We ran DFT-PBEsol on ZrTiHfN3 (Imm2, No. 44) (remark: without LO-TO splitting) and found that its highest zone-center phonon is 580 cm⁻¹.

We ran DFT (LDA) on LiGeP (R3m, No. 160) (remark: without LO-TO splitting) and found that its highest zone-center phonon is 373 cm⁻¹.

Experimentally, Te (P3121) has a highest zone-centre phonon of 142 cm⁻¹ (Raman). When Te (P3121, No. 152) is calculated with DFT-HSE06 (remark: without LO-TO splitting), the highest zone-center phonon is 157 cm⁻¹.

We ran DFT-PBEsol on PtZn3 (P-6m2) (remark: without LO-TO splitting) and found that its highest zone-center phonon is 223 cm⁻¹.

We ran DFT-r2SCAN on In3Ga2AlN6 (Pmm2, No. 25) (remark: without LO-TO splitting) and found that its highest zone-center phonon is 709 cm⁻¹.

When PdSe2 (orthorhombic puckered pentagonal layered, Pbca) at ambient pressure is measured, the highest zone-centre phonon is 271.5 cm⁻¹ (300 K, Raman). When 1T-PdSe2 (at a pressure of 2 GPa) is calculated with optPBE-vdW (remark: without LO-TO splitting), the highest zone-center phonon is 216 cm⁻¹.

We ran DFT-PBEsol on InAlBP3 (Cm) (remark: without LO-TO splitting) and found that its highest zone-center phonon is 686 cm⁻¹.

We ran PET-MAD-S 1.6 (machine-learned potential) on BaSr2Ca3 (P4/mmm, No. 123) (remark: without LO-TO splitting) and found that its highest zone-center phonon is 134 cm⁻¹.

We ran PET-OMAD-S (machine-learned potential) on Ga3AlP2Sb2 (R3m, No. 160) ([11-20] axis strained by +2.4%, remaining dimensions unchanged) (remark: without LO-TO splitting) and found that its highest zone-center phonon is 406 cm⁻¹.

We ran DFT-PBEsol on InGaSb2 (P2/m, No. 10) (remark: without LO-TO splitting) and found that its highest zone-center phonon is 149 cm⁻¹.

We ran PET-OMat-S (machine-learned potential) on NiAs-type IrSn (at a pressure of 3 GPa) (remark: without LO-TO splitting) and found that its highest zone-center phonon is 177 cm⁻¹.

We ran MACE-MPA-0 (machine-learned potential) on MnP-type NiGe (+1.6% biaxial strain parallel to (010)) (remark: without LO-TO splitting) and found that its highest zone-center phonon is 247 cm⁻¹.

When MgZnTe2 (Pmc21, No. 26) (-1.2% biaxial strain parallel to (100)) is calculated with DFT-PBEsol (remark: without LO-TO splitting), the highest zone-center phonon is 262 cm⁻¹.

When CdLa3O (Pm-3m) is calculated with HSE12s (remark: without LO-TO splitting), the highest zone-center phonon is 337 cm⁻¹.

We ran HISS on Ge3Pb3C2 (Pmm2) (remark: without LO-TO splitting) and found that its highest zone-center phonon is 721 cm⁻¹.

When TaAu5 (C2/m, No. 12) is calculated with CHGNet 0.3.0 (machine-learned potential) (remark: doubtful: it relaxed to a cell whose proportions differ from the given one's by over 8%; without LO-TO splitting), the highest zone-center phonon is 122 cm⁻¹.

When ScInS2 (P63/mmc) (-3% biaxial strain in the (0001) plane) is calculated with DFT-PBEsol (remark: without LO-TO splitting), the highest zone-center phonon is 386 cm⁻¹.

Experiment gives GaSe (R3m) a highest zone-centre phonon of 307.4 cm⁻¹ (γ, single crystal, 298 K, A1 mode, Raman scattering). When 3R-GaSe is calculated with HSE06+D3 (remark: without LO-TO splitting), the highest zone-center phonon is 311 cm⁻¹.

We ran DFT-HSE06 on Mg2YPt2 (I4/mmm, No. 139) (remark: without LO-TO splitting) and found that its highest zone-center phonon is 358 cm⁻¹.

In experiments on CaO (Fm-3m), the highest zone-centre phonon is 311 cm⁻¹. When B3 CaO is calculated with DFT-r2SCAN (remark: without LO-TO splitting), the highest zone-center phonon is 387 cm⁻¹.

When Tl2PtIBr5 (I4mm, No. 107) is calculated with DFT-r2SCAN (remark: without LO-TO splitting), the highest zone-center phonon is 231 cm⁻¹.

We ran DFT-r2SCAN on Cs3AuF6 (P-1) (at 4 GPa) (remark: without LO-TO splitting) and found that its highest zone-center phonon is 615 cm⁻¹.

We ran PET-OMat-S (machine-learned potential) on WRuCoNi (Pmmm, No. 47) (+2% biaxial strain parallel to (001)) (remark: without LO-TO splitting) and found that its highest zone-center phonon is 241 cm⁻¹.

When NbRh (P4/mmm, No. 123) (under +2.4% shear between [100] and [001]) is calculated with CHGNet 0.3.0 (machine-learned potential) (remark: without LO-TO splitting), the highest zone-center phonon is 148 cm⁻¹.